First-principles data

chalcopyrite CdGeP2 (I-42d) was studied in HISS+SOC, where its calculated band gap equals 2.08 eV. In the lab, CdGeP2 (I-42d) shows a band gap of 1.8 eV (0 K).
SrPdCuZn (R3m) was studied in PBEsol, where its calculated band gap equals 0.00 eV.
Within LDA, LiCN (R3m) is found to have a calculated band gap of 4.68 eV.
Within HISS+SOC, Ga$_2$CuAu$_4$Y (P4/mmm) is found to have a calculated band gap of 0.00 eV.
Ga$_2$AgNb (P4/mmm) was studied in r2SCAN, where its calculated band gap equals 0.00 eV.
Within r2SCAN, ordered Ba$_{0.2}$Ca$_{0.8}$Te (C2/m) (-4.5% (001) biaxial strain) is found to have a calculated band gap of 1.56 eV.
GaAl2N3 (Immm) was studied in LDA, where its calculated band gap equals 2.58 eV. Experiment gives GaAl2N3 (alloy, P63mc) a band gap of 4.87 eV (film, optical transmittance and reflectance).
Sr$_2$GeO$_4$ (I4/mmm) was studied in HSE06, where its calculated band gap equals 4.64 eV.
Within r2SCAN+rVV10, ordered ScAgAl$_{0.75}$Ga$_{0.25}$ (Imm2) is found to have a calculated band gap of 0.00 eV.
Within HSE03+SOC, Ag$_3$SO$_4$F (P$\bar{4}$3m) is found to have a calculated band gap of 2.33 eV.
ordered Sn$_{0.25}$Si$_{0.75}$ (P$\bar{3}$m1) (at a pressure of 6 GPa) was studied in SCAN0, where its calculated band gap equals 1.12 eV.
PtZrSi (Pnma) was studied in HSE06, where its calculated band gap equals 0.00 eV.
Within HSE06, Cu$_4$PtTi (F$\bar{4}$3m) (applied [110]–[001] shear of +4.5%) is found to have a calculated band gap of 0.00 eV.
Within optB88-vdW+U, MoV$_2$TaO$_6$ (R3) (at a pressure of 2.5 GPa) (remark: doubtful: the run may have ended in a false, metastable or unconverged electronic or spin state) is found to have a calculated band gap of 0.00 eV.
Ir$_3$MoTi$_4$ (I4/mmm) was studied in WC, where its calculated band gap equals 0.00 eV.
Al$_3$CuPt$_2$Y$_3$ (P$\bar{6}$2m) was studied in HSE06, where its calculated band gap equals 0.00 eV.
Within HSE06+D3(BJ), SbSeI (P3m1) is found to have a calculated band gap of 1.55 eV. In experiments on SbSeI (Pnma), the band gap is 1.71 eV.
Within HSEsol, Eu2Pd4AsP3 (Amm2) is found to have a calculated band gap of 0.00 eV.
Within DSH, Mg$_4$SrAsP$_7$ (P1) is found to have a calculated band gap of 1.50 eV.
Within HSE06, InAl3P4 (Amm2) (on the lattice of InAl3As4) is found to have a calculated band gap of 2.27 eV.
Within HISS, SnTaZr (P4/nmm) is found to have a calculated band gap of 0.00 eV.
Within LDA, orthorhombic SnTi$_3$ is found to have a calculated band gap of 0.00 eV.
Within SCAN, GaIn$_2$N$_3$ (P3m1) is found to have a calculated band gap of 0.15 eV.
Within DD-RSH-CAM, MgLu2HfO6 (R3) is found to have a calculated band gap of 7.86 eV.
Within optB88-vdW, VLiBeO$_4$ (I$\bar{4}$) is found to have a calculated band gap of 3.49 eV.
GaMo$_2$C (P6$_3$/mmc) (using the Hf$_2$GaC cell parameters) was studied in HSEsol, where its calculated band gap equals 0.00 eV. As measured, unstrained GaMo2C (MAX phase) has a band gap of 0 eV (a metal, no gap).
CoRuLaAs$_2$ (I$\bar{4}$m2) was studied in r2SCAN, where its calculated band gap equals 0.00 eV.
InB$_3$As$_4$ (R3m) (at a pressure of 10 GPa) was studied in r2SCAN+rVV10, where its calculated band gap equals 0.00 eV.
AlRh$_2$Hf (Fm$\bar{3}$m) was studied in LAK, where its calculated band gap equals 0.00 eV.
Within HSE06, AlCdAsO (Pca2$_1$) is found to have a calculated band gap of 1.10 eV.
Ru$_2$Mo$_3$Cr (R$\bar{3}$m) ((11$\bar{2}$0) biaxial strain, ε$_∥$ = +2.4%, ε$_⊥$ = 0) was studied in HSE06, where its calculated band gap equals 0.00 eV.
IrGe2 (P6/mmm) was studied in HSE06, where its calculated band gap equals 0.00 eV.